{"compound": "rhombohedral perovskite CsGeCl3", "method": "revPBE+D3", "heat of formation [eV per atom]": -1.51}
{"compound": "Ba2CuTeO6", "space_group": "C2/m", "method": "revPBE", "remark": "it relaxed far from the starting structure", "heat of formation [eV per atom]": -1.61}
{"compound": "Ba3MgSb2O9", "space_group": "P63/mmc", "method": "r2SCAN+D4", "heat of formation [eV per atom]": -2.58}
{"compound": "Ba4Ga4SnSe12", "space_group": "P-421c", "method": "r2SCAN, corrected for spin-orbit coupling", "heat of formation [eV per atom]": -1.39}
{"compound": "double perovskite Ba2CoWO6", "method": "HSE06+D3", "heat of formation [eV per atom]": -2.61}
{"compound": "Nb3Au", "space_group": "Pm-3n", "method": "revTPSS", "heat of formation [eV per atom]": -0.11}
{"compound": "theta-Fe3C", "method": "B3LYP", "heat of formation [eV per atom]": 0.28, "experimental value": "formation enthalpy 5.98 kcal/mol (orthorhombic, 298 K)"}
{"compound": "C15 TaCo2", "space_group": "Fd-3m", "method": "rVV10", "heat of formation [eV per atom]": -0.24}
{"compound": "1T-TiSe2", "method": "revTPSS", "heat of formation [eV per atom]": -1.18}
{"compound": "B11 TiAg", "method": "revTPSS", "heat of formation [eV per atom]": -0.07, "experimental value": "formation enthalpy -3.199 kJ/mol, or -0.01658 eV/atom (powder, direct synthesis calorimetry)"}
{"compound": "CaSiN2", "space_group": "Pbca", "method": "BLYP", "heat of formation [eV per atom]": -1.19}
{"compound": "YNiC2", "space_group": "Amm2", "method": "HSE06", "heat of formation [eV per atom]": -0.39}
{"compound": "brownmillerite-type Sr2Co2O5", "space_group": "Ima2", "method": "BLYP", "heat of formation [eV per atom]": -1.94}
{"compound": "Rb2CuVS4", "space_group": "Fddd", "method": "PBE", "heat of formation [eV per atom]": -1.05}
{"compound": "alpha-CaB4O7", "method": "PET-OMATPES (a learned potential that was trained on r2SCAN), at its own relaxed structure and not DFT's", "heat of formation [eV per atom]": -2.79, "experimental value": "formation enthalpy -798.8 kcal/mol (single crystal, 298 K)"}
{"compound": "2-MnP4", "space_group": "P-1", "method": "HSE06", "heat of formation [eV per atom]": -0.15}
{"compound": "KB3O5", "space_group": "P21/c", "method": "rev-vdW-DF2", "heat of formation [eV per atom]": -2.52, "experimental value": "K2B6O10 (phase not stated): formation enthalpy -1107.4 kcal/mol (polycrystal, 298 K, solution calorimetry)"}
{"compound": "Pt2Al3", "space_group": "P-3m1", "method": "r2SCAN+rVV10, corrected for spin-orbit coupling", "heat of formation [eV per atom]": -1.03, "experimental value": "formation enthalpy -475 kJ/mol (quoted from the de Boer and Pretorius compilations)"}
{"compound": "Co2Al5", "space_group": "P63/mmc", "method": "r2SCAN+rVV10", "heat of formation [eV per atom]": -0.40, "experimental value": "formation enthalpy -70 kcal/mol (298 K)"}
{"compound": "cubic Laves phase LaPt2", "method": "PET-MAD (a learned potential that was trained on r2SCAN), at its own relaxed structure and not DFT's", "heat of formation [eV per atom]": -1.13}
{"compound": "monazite NdPO4", "method": "r2SCAN", "heat of formation [eV per atom]": -3.27, "experimental value": "formation enthalpy -1965 kJ/mol (monazite, powder, 298.15 K, high temperature drop solution calorimetry)"}
{"compound": "farringtonite Mg3(PO4)2", "method": "r2SCAN+D3", "heat of formation [eV per atom]": -2.88, "experimental value": "formation enthalpy -3780.7 kJ/mol, or -3.0141 eV/atom (farringtonite, 298 K)"}
{"compound": "Na2In2SiS6", "space_group": "Cc", "method": "HSE06", "heat of formation [eV per atom]": -0.97}
{"compound": "FeB-type ZrSi", "method": "r2SCAN", "heat of formation [eV per atom]": -0.98, "experimental value": "formation enthalpy -37 kcal/mol (FeB type, 298 K)"}
{"compound": "LaCuOSe", "space_group": "P4/nmm", "method": "SCAN", "heat of formation [eV per atom]": -2.22}
{"compound": "CdI2-type CoI2", "method": "vdW-DF2", "heat of formation [eV per atom]": -0.09, "experimental value": "formation enthalpy -88.7 kJ/mol (298 K)"}
{"compound": "Cr2SiO4", "space_group": "Fddd", "method": "BEEF-vdW", "heat of formation [eV per atom]": -2.03}
{"compound": "spinel LiTi2O4", "space_group": "Fd-3m", "method": "vdW-DF3-opt2", "heat of formation [eV per atom]": -3.06}
{"compound": "YbPO4", "space_group": "I41/amd", "method": "PBE+D3", "heat of formation [eV per atom]": -2.78, "experimental value": "formation enthalpy -1937 kJ/mol (powder, 298 K, oxide-melt drop solution calorimetry)"}
{"compound": "SiI4", "space_group": "Pa-3", "method": "r2SCAN", "heat of formation [eV per atom]": -0.42, "experimental value": "formation enthalpy -189.5 kJ/mol (298 K)"}
{"compound": "antifluorite Mg2Ge", "space_group": "Fm-3m", "method": "SCAN", "heat of formation [eV per atom]": -0.32, "experimental value": "formation enthalpy -115 kJ/mol"}
{"compound": "tetragonal Na3SbS4", "method": "HSE06+D3", "heat of formation [eV per atom]": -0.94}